First-principles data

According to LAK, CSi7 in Amm2, #38 has a calculated energy band gap of 0.00 eV.
According to GGA-PBEsol, MnFePd3Ni3 in P-4m2, #115 (+1% biaxial strain parallel to (001)) has a calculated energy band gap of 0.00 eV.
According to LDA, CuNbO3 in R-3c, #167 (ε_[1-100] = -3.6%, uniaxial) has a calculated energy band gap of 0.29 eV. As measured, unstrained CuNbO3 (C2/m) has a band gap of 2.0 eV.
At the PBE0 level, HgO in P3221 shows a calculated energy band gap of 2.98 eV. As measured, HgO (Pnma) has a band gap of 1.9 eV (powder).